Simulation summary

Formula; Symmetry; Case; Theory; Remark; Result; experiment
Y2RhSi2; -; (100) film, about 13 Å thick (on the ordered crystal's own axes), with Lu for the outermost Y; DFT (r2SCAN); -; average DOS within approximately ±0.2 eV of the Fermi level 0.591 states/eV per atom; -
VBa2S4; P21/m, no. 11; In on the vanadium site, 1 out of 4; hybrid DFT (HSE06); doubtful: the cell isn't fully relaxed; "average DOS within approximately ±0.4 eV of the Fermi level 0.002 states/eV per atom; net μ_spin per cell 2 μ_B; max. atomic spin moment m_s 0.937 μ_B"; -
4Hb-TaSe2; P63/mmc, no. 194; vanadium on the Ta site (site 2 of 2), 25% V doping; HSE06+D3(BJ); -; "average DOS within approximately ±0.4 eV of the Fermi level 0.303 states/eV per atom; max. atomic spin moment m_s 1.390 μ_B"; -
Sn2VBaF8; P-1, no. 2; (110) slab, film thickness 10.4 Å; HISS; doubtful: the run may have ended in a false, metastable or unconverged electronic or spin state; WF 3.40 eV; -
Ti2WRh; -; (110) film, about 9 Å thick, with Cr for the outermost Ti; PBEsol+DMFT; -; "largest paramagnetic-state d-shell local moment at long times 1.715 μ_B; maximum instantaneous local moment of a d shell 2.665 μ_B; mass enhancement m*/m 2.373"; -
In3Au4MgSr2; C222, no. 21; -; r2SCAN+SOC; -; average DOS within approximately ±0.4 eV of the Fermi level 0.470 states/eV per atom; -
thortveitite-type Sc2Ge2O7; C2/m, no. 12; Lu on the Sc site, 1 out of 8; hybrid DFT (HSE06); -; "cell length a 6.580 Å; b-axis length 8.729 Å; cell length c 4.915 Å; mean distance between the dopant and its 6 nearest neighbours 2.258 Å; relative change in volume per atom 0.638 %"; -
ordered In0.375Ga0.625As; Pm, no. 6; Cd on the In site (site 1 of 3), 1 out of 6; DFT (r2SCAN); -; "cell length a 7.188 Å; b-axis length 4.079 Å; cell length c 13.71 Å; mean distance between the dopant and its 4 nearest neighbours 2.595 Å; relative change in volume per atom -0.244 %"; -
UBaO4; Pbcm, no. 57; -; hybrid DFT (HSE06); -; "calculated max. energy gap near E_F 4.101 eV; calculated energy separation between the highest filled and lowest empty states 4.101 eV"; -
HgVO3; P-1; sheet, 2 layers; DFT (LDA); -; ionization energy 8.00 eV; -
Pt4CoFe5; Pmmm, no. 47; -; DFT (r2SCAN); -; "cell length a 2.747 Å; b-axis length 3.590 Å; cell length c 13.69 Å"; -
Cu5CsSe3; Pmma, no. 51; (100) slab, film thickness 9.9 Å; DFT (r2SCAN); -; calculated lowest direct bandgap 0.332 eV; bulk Cu5CsSe3 (Pmma): band gap = 1.4 eV (optical absorption)
ordered Mg0.2Cd0.8O; I-4, no. 82; (100) slab, film thickness 3.9 Å; DFT (PBEsol); -; E_vac − E_CBM 5.00 eV; -
MgRh2In; Fm-3m; -; PBEsol+DMFT; -; "largest paramagnetic-state d-shell local moment at long times 0.054 μ_B; maximum instantaneous local moment of a d shell 1.085 μ_B"; -
A15 V3Pt; Pm-3n; Hf substituting for V, 4.17% Hf; DFT (r2SCAN); -; average DOS within approximately ±0.4 eV of the Fermi level 1.119 states/eV per atom; -
Co4Pd3Ni3; P3m1; Zn substituting for Pd (site 3 of 3), 16.7% Zn; HISS; doubtful: the cells may be in different spin or electronic states, so their differences needn't come from the stated change; "average DOS within approximately ±0.4 eV of the Fermi level 0.283 states/eV per atom; spin polarisation in the vicinity of the Fermi level -19.26 %; net μ_spin per cell 22.74 μ_B; max. atomic spin moment m_s 2.348 μ_B"; -
InSc3Si4O14; R-3m, no. 166; -; DFT (PBEsol); doubtful: the cell and its end members may not have kept one structure; ΔH_mix relative to In2Si2O7 (Fd-3m) and Sc2Si2O7 (Fd-3m) 9.94 meV/atom; -
Na6WP4; P63mc; S substituting for P (7-fold site), 1 in 16; r2SCAN+D3(BJ)-ATM; doubtful: it includes the strain energy of another functional's geometry; substitution energy E_sub -0.90 eV; -
AlTiLaGe2; I-4m2, no. 119; W on the Ti site, 1 out of 5; DFT (LDA); doubtful: it includes the strain energy of another functional's geometry; substitution energy E_sub 1.83 eV; -
CdS; R3m; (11-20) surface, 8.2 Å film; DFT (PBEsol); -; E_vac − E_CBM 4.30 eV; CdS (P63mc): electron affinity = 4.5 eV (n-type)
AlTa3C; Cmcm, no. 63; -; SG4; doubtful: it includes the strain energy of another functional's geometry; ΔE_f -0.48 eV atom⁻¹; -
gamma-InSe; -; Ni on the Se site (site 2 of 2), 1 out of 14; r2SCAN+rVV10; -; "cell length a 3.997 Å; cell length c 24.36 Å; mean distance between the dopant and its 3 nearest neighbours 2.570 Å; relative change in volume per atom -4.758 %"; -
ScIn2S4; Imma; neutral Sc-on-In antisite (4-fold site), 28-atom cell, from the pure elements; DFT (PBEsol); -; E_form -2.65 eV; -
rutile VO2; P42/mnm, no. 136; (110) slab, film thickness 6.4 Å; HSE12s; -; max. atomic spin moment m_s 0.868 μ_B; -